Computed values

With PBEsol, we obtain for orthorhombic NbTaN<sub>2</sub> (Pmm2) an energy relative to the P-6m2 ordering with 25% unlike pairs of -0.650 meV/atom.
Calculations on trigonal Sr<sub>5</sub>FeCr<sub>4</sub>O<sub>14</sub> (P-3m1) with PBE+U yield a maximum atom-resolved spin moment of 4.160 μB.
With PET-OMat-S (machine-learned potential), we obtain for Na2IBr (P4/mmm) a formation enthalpy of -1.51 eV/atom.
With B3LYP, we obtain for wurtzite indium monophosphide (P6<sub>3</sub>mc) a computed energy gap of 1.79 eV. In the lab, InP (P63mc) shows a band gap of 1.42 eV (nanostructure, 300 K, photoluminescence).
With SCAN, we obtain for monoclinic In<sub>2</sub>Ga<sub>3</sub>AlP<sub>6</sub> (Cm) (remark: doubtful: it includes the strain energy of another functional's geometry) a formation enthalpy of -0.43 eV/atom.
Calculations on cubic Cs3Sb (Fm-3m) (-3% uniaxial strain along [110]) with r²SCAN (remark: doubtful) yield a directional harmonic mean hole mass ⟨1/m<sub>h</sub>*⟩⁻¹ of 0.721 m_e.
Calculations on monoclinic In<sub>2</sub>Al<sub>2</sub>As<sub>3</sub>Bi (Pm) with PBEsol yield a mean atomic volume of 27.5 Å³/atom.
Calculations on Pb6SnS7 (R-3) with rSCAN (remark: doubtful: it includes the strain energy of another functional's geometry) yield a formation enthalpy of -0.64 eV/atom.
With PBEsol, we obtain for cubic dinickel orthosilicate (Fd-3m) (-2.4% biaxial strain in the (111) plane) a magnetization M of 0.57 μB/atom.
With PET-OMat-S (machine-learned potential), we obtain for orthorhombic Cu<sub>4</sub>In<sub>3</sub>Sn (Pmm2) a mean atomic volume of 18.3 Å³/atom.
Calculations on Ti3Pt3GeSi2 (P-62m) (+2% biaxial strain in the (0001) plane) with PET-OMat-S (machine-learned potential) yield a strain energy of 5.880 meV/atom and a direction-averaged in-plane stress σ<sub>ip</sub> (positive for tension) of 2.207 GPa.
Calculations on orthorhombic Fe<sub>5</sub>Ni<sub>3</sub> (Cmmm) (+1.2% biaxial strain in the (100) plane) with LDA (remark: doubtful) yield a unit-cell parameter a of 4.787 Å, a lattice constant b of 14.13 Å, a lattice constant c of 2.433 Å, a volumetric mass density of 9.188 g cm⁻³, a mean nearest-neighbour distance of 2.381 Å and a minimum first-shell distance around Fe of 2.368 Å.
Calculations on tetragonal Sr<sub>3</sub>HfTi<sub>2</sub>O<sub>9</sub> (P4/mmm) (at 2.5 GPa) with r²SCAN yield a directional harmonic mean hole mass ⟨1/m<sub>h</sub>*⟩⁻¹ of 1.257 m_e.
With r²SCAN, we obtain for tetragonal HfZrSi<sub>2</sub>O<sub>8</sub> (I-4m2) (+2.4% uniaxial strain along [100]) a CBM effective mass of 2.42 m_e.
Calculations on CuAu-type GaInP<sub>2</sub> with MACE-MPA-0 (machine-learned potential) yield a lowest ω<sub>opt</sub>(Γ) (< 0 if imaginary) of 80.46 cm^-1.
Calculations on trigonal GeBi<sub>4</sub>Te<sub>7</sub> (P-3m1) (+4.5% shear strain between [1-100] and [0001]) with GLLB-SC yield a computed energy gap of 0.75 eV. As measured, unstrained GeBi4Te7 (P-3m1) has a band gap of 0.21 eV (powder, temperature dependence of resistivity in the intrinsic region).
Calculations on a two-dimensional structure of SnSSe with PBE yield an ionisation energy of 6.07 eV.
Calculations on alpha-LiFeO2-type lithium indate (+2.4% biaxial strain in the (001) plane, other dimensions held) with HSE06@PBE yield a computed minimum direct band gap of 3.791 eV.
Calculations on CuPt-ordered InGaSb<sub>2</sub> (at 4 GPa) with r²SCAN yield a lowest ω<sub>opt</sub>(Γ) (< 0 if imaginary) of 30.98 cm^-1.
With PBEsol+D3(BJ), we obtain for rock-salt lutetium monobismuthide (Fm-3m) (+1.6% uniaxial strain along [111]) a computed energy gap of 0.00 eV. As measured, unstrained LuBi (Fm-3m) has a band gap of 0 eV (metallic, no gap).
With r²SCAN, we obtain for rhombohedral AuVO<sub>2</sub> (R-3m) (remark: doubtful: it includes the strain energy of another functional's geometry) a formation enthalpy of -1.71 eV/atom.
Calculations on hexagonal Hf<sub>2</sub>ZrMoN<sub>4</sub> (P-6m2) (P-6m2 order with 14% unlike pairs) with PBEsol yield a volumetric mass density of 10.94 g cm⁻³, a mean nearest-neighbour distance of 2.238 Å, a unit-cell parameter a of 3.040 Å and a lattice constant c of 22.76 Å.
Calculations on orthorhombic Pb<sub>3</sub>HfTi<sub>2</sub>O<sub>9</sub> (Cmm2) with PBEsol yield a computed energy gap of 2.06 eV.
Calculations on Tl2Mn3BiO8 (R-3m) with r²SCAN yield a magnetization M of 0.00 μB/atom.
Calculations on monoclinic Na<sub>2</sub>H<sub>8</sub>AsPO<sub>10</sub> (Pm) (at 9 GPa) with PBEsol yield a CBM effective mass of 0.71 m_e.
With PBE0@PBE, we obtain for monoclinic SnSiO<sub>4</sub> (P2<sub>1</sub>) (-1.5% biaxial strain in the (010) plane) a computed minimum direct band gap of 5.147 eV.
With PBE, we obtain for tetragonal Sc<sub>4</sub>InN<sub>5</sub> (I4/mmm) a computed minimum direct band gap of 0.245 eV.
Calculations on Cd2AgZn (Fm-3m) with PET-OMAD-S (machine-learned potential) yield a formation enthalpy of 0.00 eV/atom.
With HSEsol, we obtain for rhombohedral Cs<sub>4</sub>HfTiCl<sub>12</sub> (R-3m) (at 4 GPa) a computed minimum direct band gap of 3.604 eV.
Calculations on a sheet of BiAsSe2Te (+2% biaxial strain in its plane) with PBE (remark: doubtful) yield a directional harmonic mean hole mass ⟨1/m<sub>h</sub>*⟩⁻¹ of 0.662 m_e.
With LDA, we obtain for Co3S4 (Fd-3m) a density of states within about 0.4 eV of the Fermi energy of 0.667 states/eV per atom.
Calculations on tetragonal Sr<sub>2</sub>TaSnO<sub>6</sub> (P4/mmm) with MACE-MPA-0 (machine-learned potential) yield a modulus of rigidity (Hill average) of 68.88 GPa, a Hill-averaged Young's modulus of 165.5 GPa, an elastic stiffness coefficient c<sub>11</sub> of 235.1 GPa, an elastic stiffness coefficient c<sub>12</sub> of 39.90 GPa, an elastic stiffness coefficient c<sub>13</sub> of 27.95 GPa and an elastic stiffness coefficient c<sub>33</sub> of 178.6 GPa.